Q: What does MACE-MPA-0 (machine-learned potential) give for N₂VZr [P4/mmm, tetragonal] (remark: not the ground state; without LO-TO splitting)?
A: The top zone-centre optical mode is 481 1/cm.

Q: What does LDA give for an atomically thin sheet of Ga₂SSe (remark: without LO-TO splitting)?
A: The top zone-centre optical mode is 350 1/cm.

Task: estimate the r²SCAN result for KMgP [P4/nmm, tetragonal] (remark: without LO-TO splitting).
Answer: top zone-centre optical mode 349 1/cm

Q: What does PBEsol give for Ag₄I₂O [I4/mmm, tetragonal] (constrained to the Na₄OI₂ lattice) (remark: without LO-TO splitting)?
A: The top zone-centre optical mode is 292 1/cm.

Q: What does PET-MAD-S 1.6 (machine-learned potential) give for Al₂InN₄Sc [P3m1, trigonal] (remark: without LO-TO splitting)?
A: The top zone-centre optical mode is 773 1/cm.

Task: estimate the MACE-MPA-0 (machine-learned potential) result for NiPtRuSi₆ [P3m1, trigonal] (remark: without LO-TO splitting).
Answer: top zone-centre optical mode 331 1/cm

Q: What does RPBE give for cubic Ag2O [Pn-3m] (remark: without LO-TO splitting)?
A: The top zone-centre optical mode is 490 1/cm.
Measurements on it find a highest zone-centre phonon of 540 cm⁻¹ (powder, 300 K, far-infrared absorption).

Task: estimate the PET-OMAD-S (machine-learned potential) result for GeS₃Sn₄Te₂ [R3m, rhombohedral] (remark: without LO-TO splitting).
Answer: top zone-centre optical mode 215 1/cm